DFT results

Within DFT (r2SCAN), LiMg₂Al₂NbSi₂O₁₂ [P2₁] is found to have a magnetization M of 0.0 μB per atom.

Within r²SCAN+rVV10, Rb₂Zn₃S₄ [Ibam] is found to have a theoretical density of 3.90 g cm⁻³, a ΔE vs. competing phases of -28 meV atom⁻¹ and an atomisation energy per atom of 3.27 eV/atom.

IrPt₇Si₄ [P4̄3m] was studied in DFT (r2SCAN), where its shear modulus μ equals 76 GPa and its elastic modulus equals 206 GPa.

Within DFT (r2SCAN), SrMg₂Ir [Cmcm] is found to have a formation energy of -0.3 eV/atom.

Within r²SCAN+rVV10, CaBi₂O₄ [C2/m] is found to have a volume per atom of 17 A^3/atom.

SnAs [P6₃/mmc] was studied in r²SCAN+rVV10, where its volume per atom equals 29 A^3/atom.

The (001) surface of W7S30 [P1] (against: water) was studied in band alignment (HSE06, as a correction to r²SCAN+rVV10), where its height of the HSE06 conduction band edge above the water reduction level at pH 7 equals 0.55 eV, its VBM offset below the O₂/H₂O redox level at pH 7 (HSE06) equals 0.60 eV and its lower of the HER and OER driving forces at pH 7 for the most stable facet (HSE06) equals 0.55 eV.

CaTiTeO6 [P21] was studied in DFT (r2SCAN), where its bulk modulus equals 130 GPa.

Within hybrid DFT (HSE06), LiSr₂IrO₆ [I4/m] is found to have a calculated band gap of 0.6 eV.

Within DFT (r2SCAN), a (101̄4) slab of Ca₈Ga₁₂O₂₅(O₂) [R3m] is found to have a surface formation energy of 1.2 J/m².

the Ti₅NbC₄(001) surface [C2/m] was studied in DFT (r2SCAN), where its surface formation energy equals 2.3 J/m².

Within band alignment in G0W0 (on r²SCAN's bands), the PtBr₂F₂(100) surface [P2₁/c] is found to have an IP (G0W0) of 9.28 eV and an EA (G0W0, most stable surface) of 6.41 eV.

Within r²SCAN+U, CuBe₃CoO₅ [P6₃mc] is found to have a theoretical density of 4.76 g cm⁻³ and a ΔE vs. competing phases of 18 meV atom⁻¹.

Within DFT-PBEsol, Sr₂Zr₁₁CdAl₂Bi₂ [I4/mmm] is found to have a theoretical density of 6.92 g cm⁻³, a ΔE vs. competing phases of 24 meV atom⁻¹ and a Fermi-level density of states of 0.76 per eV per atom.

SiB₃ [Imma] was studied in DFT (r2SCAN), where its formation energy equals 0.0 eV/atom.

HgMoO₄ [C2/c] (carriers: holes) was studied in hybrid DFT (HSE06), where its minimum effective mass of holes over all directions at the HSE06 level equals 0.87 m_e, its HSE06 hole effective mass along the heaviest direction equals 2.64 m_e, its assured valence-band density of states effective mass at the HSE06 level equals 2.61 m_e, its valence-band N_v*K* at the HSE06 level equals 2.1, its assured N_v*K* for holes (HSE06) equals 2.1 and its smallest HSE06 direct gap between the top two valence bands near the band edge equals 0.00 eV.

Within DFT (r2SCAN), Ni8Ru [I4/mmm] is found to have a volume per atom of 11 A^3/atom.

Within r²SCAN, without spin-orbit coupling, over all directions, Zn₅SeS₄ [I4̄m2] is found to have a CBM effective mass of 0.19 m_e.

Within RPA on RPBE's orbitals, for r²SCAN's lowest face, ZrNbNi6 [P-6m2] is found to have a surface energy in the random phase approximation of 2.38 J/m².

SiTe₃ [Pnma] was studied in r²SCAN+rVV10, where its calculated band gap equals 0.0 eV.

Within DFT (r2SCAN), Gd₄Al₂O₉ [P2₁/c] is found to have a shear modulus μ of 65 GPa and an elastic modulus of 167 GPa.

Within DFT (r2SCAN), the AcNiC₂(110) surface [P4/nmm] (NM calculation) is found to have a surface formation energy of 0.4 J/m².

Within DFT (r2SCAN), Sc₁₇RuMo₂SbO₃₆ [P1] is found to have a shear modulus μ of 84 GPa and an elastic modulus of 218 GPa.

Within r²SCANh, PbLa₈Ta₃O₂₁ [C2/m] is found to have a volume per atom of 15 A^3/atom.

Within r²SCAN+U, Lu₂Co(SO₄)₂(TeO₃)₂ [P1̄] is found to have a theoretical density of 5.31 g cm⁻³ and a ΔE vs. competing phases of -26 meV atom⁻¹.

Within DFT (r2SCAN), SrY2Zr6N9 [P-31m] is found to have a surface energy for the energetically favored orientation and termination of 1.16 J/m² and an electron work function for the energetically most favorable surface orientation and termination of 1.57 eV.

krautite MnHAsO₄·H₂O was studied in r²SCAN+U+rVV10, where its maximum on-site magnetic moment equals 4.25 Bohr magnetons, its magnetization equals 0.00 T and its energy of the lowest non-ferromagnetic order relative to the ferromagnetic state equals -4 meV per magnetic atom.

GeS [P-3c1] was studied in hybrid DFT (HSE06), where its calculated direct gap E_g^dir equals 0.89 eV. In the lab, GeS (Pnma) shows a smallest direct gap of 1.6 eV (single crystal, room-temperature absorption).

Within DFT (r2SCAN), the hexagonal perovskite Ba₅Ta₄O₁₅(0001) surface is found to have a valence band maximum below the vacuum level of 5.0 eV.

Within r²SCAN+rVV10, Mg2In2SeS4 [P-3m1] is found to have a magnetization M of 0.0 μB per atom.

Within r²SCAN+rVV10, 3R-NbSe₂ is found to have a theoretical density of 6.17 g cm⁻³, a ΔE vs. competing phases of -47 meV atom⁻¹, an atomisation energy per atom of 5.07 eV/atom and a Fermi-level density of states of 0.36 per eV per atom. As measured, NbSe2 (hexagonal, P63/mmc) has a density of 6.3 g/cm³ (298 K).

Within r²SCAN+rVV10, Ba₄Sb₂Te [Pbam] is found to have a shear modulus μ of 11 GPa and an elastic modulus of 30 GPa.